First-principles data

L12 TiCo3 (Pm-3m, #221), biaxially strained by -3.6% in the (111) plane
functional: DFT (PBEsol)
remark: doubtful: the cells may be in different spin or electronic states, so their differences needn't come from the stated change; without LO-TO splitting
top optical phonon: 331 cm-1

C2HgN2S2 (C2/m, #12)
functional: HSE06+D3
remark: without LO-TO splitting
top optical phonon: 2235 cm-1
expt.: highest zone-centre phonon = 2112 cm⁻¹ (Raman spectroscopy)

w-BAs, at a pressure of 16 GPa
functional: DD-RSH-CAM
calculated band gap: 1.6 eV
expt.: BAs (cubic (zinc blende), F-43m) at ambient pressure: band gap = 1.82 eV (single crystal, 300 K, UV-visible absorption)

Rb3VSe4 (I-43m, #217)
functional: DFT (PBEsol)
remark: without LO-TO splitting
top optical phonon: 363 cm-1

ordered Al0.75In0.25O (Amm2, #38)
functional: HSE06 hybrid DFT
energy of formation: -2.2 eV/atom

AuInTe4 (C2/m, #12)
functional: HSE06 hybrid DFT
energy of formation: -0.1 eV/atom

NiAs-type SnCu, biaxially strained by +2% in the (0001) plane
functional: DFT-LDA
density of states within about 0.2 eV of the Fermi level: 0.335 states/eV per atom
mean Fermi velocity: 11.71 10⁵ m/s

LiNa2AgI4 (I-42m, #121)
functional: DFT (PBEsol)
static permittivity: 5